{"formula": "Pt2Al3", "sg": "P-3m1", "xc": "DFT (PBEsol)", "lattice constant a [Å]": 4.205, "lattice constant c [Å]": 5.183, "density [g/cm³]": 9.859, "mean distance to the nearest neighbour [Å]": 2.513, "shortest distance from Al to its first shell of neighbours [Å]": 2.498, "longest distance from Al to its first shell of neighbours [Å]": 3.042, "lab value": "a = 4.207, c = 5.173 Å (Ni2Al3 type, powder XRD with LaB6 standard); Pt2Al3 (phase not stated): density 9.862 g/cm³ (phase stable below 1794 K, X-ray)"}
{"formula": "tetragonal O3PbTi", "sg": "P4mm", "case": "biaxially strained by +3% in the (001) plane", "xc": "DFT (PBEsol)", "lattice constant a [Å]": 3.988, "lattice constant c [Å]": 3.960, "density [g/cm³]": 7.990, "mean distance to the nearest neighbour [Å]": 2.028, "shortest distance from Pb to its first shell of neighbours [Å]": 2.549, "longest distance from Pb to its first shell of neighbours [Å]": 2.842, "lab value": "unstrained O3PbTi (macedonite, tetragonal, P4mm): density 7.82 g/cm³ (natural mineral); unstrained O3PbTi (tetragonal perovskite, P4mm): a = 3.899, c = 4.153 Å (298 K)"}
{"formula": "tetragonal NaSbZn", "sg": "P4/nmm", "case": "P = 2 GPa", "xc": "DFT (PBEsol)", "lattice constant a [Å]": 4.328, "lattice constant c [Å]": 7.233, "density [g/cm³]": 5.150, "mean distance to the nearest neighbour [Å]": 2.852, "shortest distance from Sb to its first shell of neighbours [Å]": 2.721, "longest distance from Sb to its first shell of neighbours [Å]": 2.721, "lab value": "NaSbZn (P4/nmm) at ambient pressure: a = 4.44, c = 7.49 Å (diffraction)"}
{"formula": "ClNa", "xc": "DFT (PBEsol)", "lattice constant a [Å]": 5.603, "density [g/cm³]": 2.206, "mean distance to the nearest neighbour [Å]": 2.802, "mean distance from Cl to its 6 nearest neighbours [Å]": 2.802, "lab value": "a = 5.627 Å, density 2.17 g/cm³ (rock salt)"}
{"formula": "L12 Ir3Nb", "xc": "DFT (PBEsol)", "lattice constant a [Å]": 3.882, "density [g/cm³]": 19.00, "mean distance to the nearest neighbour [Å]": 2.745, "mean distance from Nb to its 12 nearest neighbours [Å]": 2.745, "lab value": "a = 3.893 Å (diffraction), density 18.8 g/cm³ (L12)"}
{"formula": "rhombohedral N3Na", "sg": "R-3m", "case": "P = 3 GPa", "xc": "r2SCAN meta-GGA", "lattice constant a [Å]": 3.432, "lattice constant c [Å]": 15.23, "density [g/cm³]": 2.085, "mean distance to the nearest neighbour [Å]": 1.483, "shortest distance from Na to its first shell of neighbours [Å]": 2.405, "longest distance from Na to its first shell of neighbours [Å]": 2.405, "lab value": "N3Na (R-3m) at ambient pressure: a = 3.646, c = 15.223 Å (diffraction), density 1.85 g/cm³ (298 K)"}
{"formula": "rhombohedral NaO2Tl", "sg": "R-3m", "xc": "DFT (PBEsol)", "lattice constant a [Å]": 3.368, "lattice constant c [Å]": 16.48, "density [g/cm³]": 7.982, "mean distance to the nearest neighbour [Å]": 2.344, "shortest distance from Na to its first shell of neighbours [Å]": 2.460, "longest distance from Na to its first shell of neighbours [Å]": 2.460, "lab value": "a = 3.35, c = 16.5 Å (α-NaFeO2 type)"}
{"formula": "fcc K", "xc": "DFT (PBEsol)", "remark": "doubtful", "lattice constant a [Å]": 6.571, "mean distance to the nearest neighbour [Å]": 4.646}
{"formula": "tetragonal CHfNTi", "sg": "P4/mmm", "xc": "DFT (PBEsol)", "lattice constant a [Å]": 3.112, "lattice constant c [Å]": 4.447, "density [g/cm³]": 9.730, "mean distance to the nearest neighbour [Å]": 2.200}
{"formula": "D022 Al3Ti", "xc": "DFT (PBEsol)", "lattice constant a [Å]": 3.815, "lattice constant c [Å]": 8.556, "density [g/cm³]": 3.436, "mean distance to the nearest neighbour [Å]": 2.698, "shortest distance from Ti to its first shell of neighbours [Å]": 2.698, "longest distance from Ti to its first shell of neighbours [Å]": 2.866, "lab value": "a = 3.849 Å (tetragonal), density 3.369 g/cm³ (D0_22)"}
{"formula": "tetragonal BInN2", "sg": "P-4m2", "case": "biaxially strained by -3% in the (001) plane", "xc": "DFT (PBEsol)", "lattice constant a [Å]": 2.831, "lattice constant c [Å]": 4.751, "density [g/cm³]": 6.699, "mean distance to the nearest neighbour [Å]": 1.752, "shortest distance from In to its first shell of neighbours [Å]": 2.108, "longest distance from In to its first shell of neighbours [Å]": 2.108}
{"formula": "alpha-Sn", "sg": "Fd-3m", "xc": "DFT (PBEsol)", "lattice constant a [Å]": 6.542, "density [g/cm³]": 5.633, "mean distance to the nearest neighbour [Å]": 2.833, "shortest distance from Sn to its first shell of neighbours [Å]": 2.833, "longest distance from Sn to its first shell of neighbours [Å]": 2.833, "lab value": "a = 6.46 Å (gray tin, diamond, 298 K), density 5.75 g/cm³ (gray tin)"}